Simulation summary

## Hf3O (R-3c)
r²SCAN results
cell volume per atom: 17.1 Å³/atom

## beta-Mg2Si, start: r²SCAN
G0W0 from r2SCAN results
lowest direct r2SCAN+G0W0 bandgap: 2.67 eV
Eg,dir − Eg (G0W0 on r2SCAN): 1.90 eV
observed: smallest direct gap = 2.17 eV

## Hf6SbN2 (C222_1)
r²SCAN results
cell volume per atom: 17.5 Å³/atom

## Mg2NiO3 (P6_3/mmc)
r2SCAN+U results
remark: the magnetic order is undecided
maximum local moment m_max: 1.69 μ_B
spontaneous magnetization: 0.42 T
FM stabilisation energy against the most favourable competing order: 0.0 meV per magnetic atom

## NbPdTe4 (P4/mcc), neutral Nb monovacancy, Nb-rich chemical potentials
r2SCAN+rVV10 results
formation energy E_f: 2.06 eV

## NaAlO2 (Cm)
r²SCAN results
ΔHf: -2.77 eV atom⁻¹
observed: NaAlO2 (Pna21): formation enthalpy = -273 kcal/mol, or -2.96 eV/atom (298 K)

## HfTi2PbC2 (P6_3/mmc)
r²SCAN results
ΔHf: -0.84 eV atom⁻¹

## Bi3NbV2O12 (P-4)
r²SCAN results
magnetization M: 0.00 μ_B/atom

## Bi2CoO3(SO4) (Pbcm)
r2SCAN+U+rVV10 results
ΔHf: -1.52 eV atom⁻¹

## TiTaCN (10-11) (P6_3mc)
r²SCAN results
surface energy σ: 2.53 J/m^2

## K2Ba4Ni5TeO18 (P-3m1)
r2SCAN+U results
cell volume per atom: 13.7 Å³/atom

## Cu2BeGeSe4 (I-42m)
HSE results
ΔHf: -0.48 eV atom⁻¹

## Zn2PdO4 (P4_122)
HSE results
ΔHf: -1.03 eV atom⁻¹

## MgBeSi2N4 (Pc)
r2SCAN+rVV10 results
ΔHf: -1.40 eV atom⁻¹

## CsTi4Ru10Al4Sb2 (I4/mmm)
r²SCAN results
G: 56 GPa
elastic modulus: 138 GPa

## CoRhGa2 (110) (Fm-3m)
GGA-PBEsol results
surface energy σ: 1.46 J/m^2

## Na2BaTe2 (0001) (P-3m1)
r²SCAN results
E_vac − E_VBM: 4.06 eV

## Ni8PdCu (P4/m)
r2SCAN+rVV10 results
maximum local moment m_max: 0.81 μ_B
spontaneous magnetization: 0.64 T
abs(P(EF)): 71 %
FM stabilisation energy against the most favourable competing order: 54 meV per magnetic atom

## ZnSnP2 (P-4m2)
r²SCAN results
ΔHf: -0.27 eV atom⁻¹
observed: ZnSnP2 (I-42d): formation enthalpy = -86.6 kJ/mol

## Cu2O (Pn-3m)
r2SCAN+U results
bulk modulus K: 120 GPa
observed: bulk modulus = 112 GPa (cuprite, simple cubic, quoted earlier experiment)

## Ge2MoO6 (Pbcn), (201) surface
r2SCAN+U results
surface energy σ: 1.27 J/m^2

## ZrSn2O6 (P-31m), O monovacancy
r2SCAN, against HSE06's band edges results
thermal ionisation energy of the V_O donor to the conduction band: 2.36 eV
depth of the defect's deepest level from the nearer band edge: 2.36 eV
defect acceptor level above the valence band edge: 4.57 eV

## Cu2FeInSe4 (I-42m)
r2SCAN+rVV10 results
bulk modulus K: 70 GPa

## Cd2Sn2TeI6 (P-3m1)
r2SCAN+rVV10 results
magnetization M: 0.00 μ_B/atom